When As replacing P (4-fold site) in Eu3Cu2Zn2P4 (P-3m1) (1 in every 12 substituted) is calculated with HSE, the electronic density of states near the Fermi level (within about 0.4 eV) is 0.049 states/eV per atom, the degree of spin polarisation around EF is 89.24 %, the net spin magnetic moment per cell is 63 μ_B and the largest atomic spin magnetic moment is 6.953 μ_B.
When Ti2Ge(001) (I4/mmm) (14.3 Å thin film) is calculated with HISS, the electronic density of states near the Fermi level (within about 0.2 eV) is 0.775 states/eV per atom.
When a two-dimensional crystal of Ga2S2Te is calculated with GGA-PBEsol, the electron work function is 5.39 eV.
We ran GGA-PBEsol on barium disulfide (BaS2) (C2/c) and found that its unit cell dimension a is 9.103 Å, its lattice constant b is 4.697 Å, its c-axis lattice parameter is 8.965 Å, its crystal density is 3.948 g/cm^3, its mean nearest-neighbour distance is 2.445 Å and its conventional-cell β is 117.9 deg. As measured, it has a = 9.299, b = 4.736, c = 8.993 Å (diffraction, on the paper's own axes) and a density of 3.84 g/cm³ (YbS2 type, single crystal, X-ray density, X-ray diffraction).
When Se replacing S in CsCeS2 (R-3m) (1 in every 14 substituted) is calculated with PBE0 (remark: doubtful), the calculated maximum bandgap in the neighbourhood of the Fermi energy is 3.115 eV.
We ran HSEsol on Sr2CaMg3(110) (P4/mmm) (8.6 Å thin film) and found that its calculated band gap is 0.00 eV.
When Mn replacing Ni in Y2NiN2 (I4/mmm) (1 in every 5 substituted) is calculated with HSE, the electronic density of states near the Fermi level (within about 0.4 eV) is 0.132 states/eV per atom, the degree of spin polarisation around EF is -43.20 %, the net spin magnetic moment per cell is 3.321 μ_B and the largest atomic spin magnetic moment is 3.514 μ_B.
We ran HSE on ScNi2P2(100) (I4/mmm) (5.6 Å thin film) and found that its electron work function is 4.34 eV.
When the (110) surface of LiScIrSb (F-43m) (6.8 Å film) is calculated with PET-OMAD-S (machine-learned potential), the E_surf is 1.11 J m⁻².
We ran r²SCAN on Fe replacing Cr (site 2 of 2) in MgCr4S8 (R-3m) (1 in every 8 substituted) and found that its substitution energy E_sub is 1.33 eV.
When a two-dimensional crystal of MgPb2I6 (C2/m) (2-layer) is calculated with rVV10, the calculated smallest valence-to-conduction band gap at the same k-point is 2.638 eV.
When Ga replacing Sn in ordered Sn0.25Ge0.75 (I-42d) (1 in every 8 substituted) is calculated with HSE, the electronic density of states near the Fermi level (within about 0.4 eV) is 0.122 states/eV per atom.
We ran GGA-PBEsol on Zr substituting for Ti in Ti6PdSn (Pm-3) (1 in 24) and found that its electronic density of states near the Fermi level (within about 0.4 eV) is 1.202 states/eV per atom.
We ran PET-OMat-S (machine-learned potential) on Ta4AuC2As (P-6m2) and found that its modulus of rigidity (Hill average) is 97.70 GPa, its aggregate Young's modulus Y (VRH) is 253.1 GPa, its elastic tensor component C11 is 320.0 GPa, its elastic tensor component C12 is 121.7 GPa, its elastic tensor component C13 is 161.0 GPa and its elastic tensor component C33 is 331.9 GPa.
We ran r2SCAN+rVV10 on MgCu3Ga2 (P63/mmc) and found that its calculated band gap is 0.00 eV.
When BaNb2O6 (Pbam) is calculated with GGA-PBEsol, the ΔHf is -2.93 eV atom⁻¹.
We ran TPSS on a neutral interstitial Cu atom in MgGa2HfO6 (R3) (40 atoms per supercell, pure elements as reference) (remark: doubtful: it includes the strain energy of another functional's geometry) and found that its defect formation energy is 5.24 eV.
When Zn6Cd2SeTe7 (Pmm2) is calculated with GGA-PBEsol, the conduction-band effective mass is 0.08 m_0.
We ran GGA-PBEsol on a neutral Cr monovacancy in CeCr4Mn3O12 (Im-3) (40 atoms per supercell, pure elements as reference) (remark: not the ground state) and found that its defect formation energy is 2.54 eV.
We ran TASK on P replacing O (site 2 of 3) in sulfur trioxide (SO3) (P2_1/c) (1 in every 24 substituted) and found that its net spin magnetic moment per cell is 1.006 μ_B and its largest atomic spin magnetic moment is 0.466 μ_B.
We ran GGA-PBEsol on MgIrP (P2_1/c) and found that its electronic density of states near the Fermi level (within about 0.4 eV) is 0.223 states/eV per atom, its modulus of rigidity (Hill average) is 62.87 GPa, its aggregate Young's modulus Y (VRH) is 161.1 GPa, its Poisson's ratio (Voigt–Reuss–Hill average) is 0.281, its longitudinal wave velocity of the polycrystalline aggregate is 4.802 km s⁻¹ and its S-wave velocity of the polycrystalline material is 2.648 km s⁻¹.
We ran r²SCAN on Ta2PdAl3 (P6_3/mmc) and found that its unit cell dimension a is 5.174 Å, its c-axis lattice parameter is 7.962 Å, its crystal density is 9.881 g/cm^3, its mean nearest-neighbour distance is 2.627 Å and its minimum nearest-neighbour distance is 2.512 Å.
When Sr replacing K in KLaO2 (P6_3/mmc) (1 in every 8 substituted) is calculated with HSE, the calculated maximum bandgap in the neighbourhood of the Fermi energy is 4.912 eV and the calculated HOMO-LUMO gap is 0.000 eV.
When Mg4Ga2N (I41/amd) is calculated with r²SCAN, the unit cell dimension a is 4.226 Å and the c-axis lattice parameter is 25.27 Å.
We ran LDA on Ga substituting for Ge in Zr2TiGeO8 (I-4) (1 in 4) (remark: doubtful: it includes the strain energy of another functional's geometry) and found that its substitution energy E_sub is 1.59 eV.
We ran LDA on the (010) surface of Sc6PAs5 (C2/m) (5.7 Å film) and found that its electron work function is 4.40 eV.
When Co2Pt2Rh3 (Cm) is calculated with BEEF-vdW, the net spin moment is 0.65 μ_B/atom.
We ran HSE on a neutral C vacancy (next to 2 Cr and 4 Ti) in Ti5CrC2N4 (P1) (24-atom cell, from the pure elements) (remark: doubtful: it includes the strain energy of another functional's geometry) and found that its defect formation energy is 0.95 eV.
When Cu2AlBSe4(100) (I-4) (13.4 Å thin film) is calculated with HSE, the E_surf is 0.84 J m⁻².
We ran HSE on CaLa4Te5(110) (I4/mmm) (12.7 Å thin film) (remark: doubtful: it includes the strain energy of another functional's geometry) and found that its E_surf is 0.37 J m⁻².
When LaNbO4 (I41/a) is calculated with HSE, the calculated band gap is 5.89 eV. As measured, LaNbO4 (monoclinic fergusonite, C2/c) has a band gap of 4.35 eV (powder, UV-vis diffuse reflectance).
When a neutral Te monovacancy in ZrPtSe2Te2 (P-3m1) (cell size N_atoms = 24) is calculated with r2SCAN+D3(BJ), the average outward relaxation of the first-neighbor shell around the defect is 0.089 Å and the largest displacement of a host atom is 0.089 Å.